| Compound | Space group | experimental value | Method | Atomic volume [Å^3/atom] |
|---|---|---|---|---|
| HfZrN₂Cl₂ | No. 160 | - | r2SCAN | 17.8 |
| Ga₆AlTcSi₈O₂₈ | No. 1 | - | r2SCAN | 11.0 |
| ScRhO₃ | No. 161 | - | HSE06 | 11.0 |
| Ba2HgTe2 | P4/nmm | - | r2SCAN | 40.5 |
| YBiSc2S6 | R3 | - | HSE06 | 23.4 |
| Rb₇Ce₃EuGdS₁₂ | No. 3 | - | r2SCAN+rVV10 | 29.2 |
| Cu₂₄Ge₇Se | No. 44 | - | r2SCAN | 12.5 |
| HfAs2O7 | C2 | - | r2SCAN | 14.1 |
| TiInB | No. 8 | - | r2SCAN | 15.0 |
| ordered Mg₀.₂Zn₀.₈O | No. 33 | - | HSE06 | 11.9 |
| ZrTiC2 | R-3m | - | r2SCAN | 11.6 |
| YMoB₄ | No. 55 | volume 10.51 Å³/atom (diffraction) | r2SCAN+rVV10 | 10.5 |
| Zr₃₂C₃₁ | No. 221 | - | r2SCAN | 13.3 |
| GaAlSe₃ | No. 164 | - | r2SCAN+rVV10 | 23.3 |
| CuBe2GaTe4 | I-42m | - | HSE06+D3 | 23.7 |
| Li₃₁Zr₁₆N₃₁ | No. 8 | - | r2SCAN | 10.4 |